double perovskite Ba<sub>2</sub>MoNiO<sub>6</sub>
functional: PBEsol
remark: not the ground state
volume: 12.7 Å³/atom
measured: volume 13.03 Å³/atom (diffraction)

Mo<sub>2</sub>CrSi<sub>6</sub> (#21)
functional: r²SCAN
volume: 12.8 Å³/atom

MgIn<sub>2</sub>SiN<sub>4</sub> (#121)
functional: PBEsol
volume: 12.9 Å³/atom

CuRhSnSe<sub>4</sub> (#74)
functional: MACE-MPA-0 (machine-learned potential)
volume: 22.1 Å³/atom